Calculated properties

[r²SCAN] Hf8CaO17 [R3]: volume per atom = 11.4 Å³/atom
[HSE06] Ti4YSrBaKO12 [Pmm2]: volume per atom = 12.9 Å³/atom
[r2SCAN+rVV10] Ga2PtNa [R-3m]: volume per atom = 18.7 Å³/atom
[r²SCAN] Rh7W [Fm-3m]: volume per atom = 13.9 Å³/atom
[r2SCAN+U] WFe2MgSr6O14 [P4]: volume per atom = 12.9 Å³/atom
[r²SCAN] NiLaO3 [R-3]: volume per atom = 11.5 Å³/atom [expt.: NiLaO3 (R-3c): volume 11.25 Å³/atom (diffraction)]
[r²SCAN] TlAl3N4 [Pmn21]: volume per atom = 11.8 Å³/atom
[r²SCAN] Re3ScN6 [P6_322]: volume per atom = 11.3 Å³/atom
[r2SCAN+rVV10] W3TeSe5 [Cmc2_1]: volume per atom = 21.6 Å³/atom
[r2SCAN+rVV10] BiPt2Sb [Pmmn]: volume per atom = 21.7 Å³/atom
[r²SCAN] TiW8 [I4/mmm]: volume per atom = 15.9 Å³/atom
[r²SCAN] hexagonal TiBaO3: volume per atom = 13.2 Å³/atom [expt.: volume 13.21 Å³/atom (296 K, diffraction)]
[r2SCAN+rVV10] CaY6ZrON7 [P4/mmm]: volume per atom = 14.1 Å³/atom
[r²SCAN] Nb9Ba3O14Br [P4mm]: volume per atom = 14.5 Å³/atom
[r²SCAN] Hf2MnN4 [Fd-3m]: volume per atom = 12.2 Å³/atom
[r2SCAN+rVV10] CuBa2P [P6_3/mmc]: volume per atom = 32.9 Å³/atom
[HSE06] Y2Ca9O12 [Cmcm]: volume per atom = 13.9 Å³/atom
[r2SCAN+U] Sn7TiPaCr8As7O48 [P1]: volume per atom = 10.5 Å³/atom
[r²SCAN] VSn2La12NaO24 [R3]: volume per atom = 16.7 Å³/atom
[r²SCAN] PdBaS2 [Cmcm]: volume per atom = 25.9 Å³/atom
[r²SCAN] Ti5ZrN4 [C2/m]: volume per atom = 11.9 Å³/atom
[r²SCAN] Na4Al3Ge3HO12 [P-43n]: volume per atom = 15.2 Å³/atom
[r2SCANh] BiGa16As15 [P3m1]: volume per atom = 23.1 Å³/atom
[r²SCAN] Sc15RbO4 [P-3m1]: volume per atom = 19.9 Å³/atom
[r²SCAN] NdZnPO [P4/nmm]: volume per atom = 17.6 Å³/atom
[r2SCAN+rVV10] CuNiC4N4 [Cmcm]: volume per atom = 14.5 Å³/atom
[r²SCAN] ZrCoGe [Pnma]: volume per atom = 15.6 Å³/atom
[r²SCAN] Lu3Cu3Sb4 [I-43d]: volume per atom = 21.1 Å³/atom
[r2SCAN+rVV10] LiB32N32 [P-3m1]: volume per atom = 8.7 Å³/atom
[HSE06+D3] Cu3AsS4 [P-43m]: volume per atom = 17.6 Å³/atom [expt.: Cu3AsS4 (Pmn21): volume 18.27 Å³/atom (diffraction)]
[PBEsol] Mo2RePt3 [Pmma]: volume per atom = 14.8 Å³/atom
[r²SCAN] AlCuP4 [P2_1/c]: volume per atom = 18.9 Å³/atom